Formula & Symmetry & Case & Theory & Remark & Result & observed \\
\hline
Li2SrSiO4 & No. 121 & - & r2SCAN & - & mean lattice thermal conductivity at 300 K 5.566 W/(m K); lattice thermal conductivity across the c axis at 300 K 6.076 W/(m K); lattice thermal conductivity along the c axis at 300 K 4.547 W/(m K); mean lattice thermal conductivity at 300 K with a single isotope of each element 5.626 W/(m K) & - \\
MgZnO2 & No. 65 & under 1.5 GPa & PBEsol & - & mean lattice thermal conductivity at 300 K 25.84 W/(m K); mean lattice thermal conductivity at 300 K with a single isotope of each element 27.44 W/(m K) & - \\
AgGa2SbSe2 & I-4m2 & - & r2SCAN & - & mean lattice thermal conductivity at 300 K 1.955 W/(m K); lattice thermal conductivity across the c axis at 300 K 2.444 W/(m K); mean lattice thermal conductivity at 300 K with a single isotope of each element 1.973 W/(m K) & - \\
rock salt GaN & No. 225 & - & PET-OMat-S (machine-learned potential) & - & mean lattice thermal conductivity at 300 K 6.880 W/(m K); mean lattice thermal conductivity at 300 K with a single isotope of each element 6.910 W/(m K) & GaN (phase not stated): thermal conductivity = 2.3 W/(cm K) (single crystal, 298 K, freestanding, 200 um thick, steady-state four-probe) \\
anatase TiO2 & No. 141 & sheared by +4.5% between the [100] and [001] axes & PBEsol & doubtful & mean lattice thermal conductivity at 300 K 8.458 W/(m K); lattice thermal conductivity along the c axis at 300 K 5.080 W/(m K); mean lattice thermal conductivity at 300 K with a single isotope of each element 8.483 W/(m K) & TiO2 (I41/amd): thermal conductivity = 4.3 W/(m K) (film, 345 nm, along c, 295 K, time-domain thermoreflectance); TiO2 (anatase, I41/amd): thermal conductivity = 5.7 W/(m K) (300 nm polycrystalline sputtered film, through-thickness, electrical conductivity below 3 S/m, pulsed light heating thermoreflectance) \\
PNO & I212121 & - & PET-OMat-S (machine-learned potential) & - & mean lattice thermal conductivity at 300 K 47.67 W/(m K); mean lattice thermal conductivity at 300 K with a single isotope of each element 47.73 W/(m K) & - \\
InGaSbAs & No. 26 & - & PET-OMat-S (machine-learned potential) & metallic, and in good metals electrons carry most of the heat; the lattice part leaves out scattering by electrons, so may be too high & mean lattice thermal conductivity at 300 K 9.862 W/(m K); mean lattice thermal conductivity at 300 K with a single isotope of each element 9.919 W/(m K) & - \\
MgCdSSe & No. 156 & - & PET-OMAD-S (machine-learned potential) & - & mean lattice thermal conductivity at 300 K 7.945 W/(m K); lattice thermal conductivity across the c axis at 300 K 8.257 W/(m K); lattice thermal conductivity along the c axis at 300 K 7.320 W/(m K); mean lattice thermal conductivity at 300 K with a single isotope of each element 8.170 W/(m K) & - \\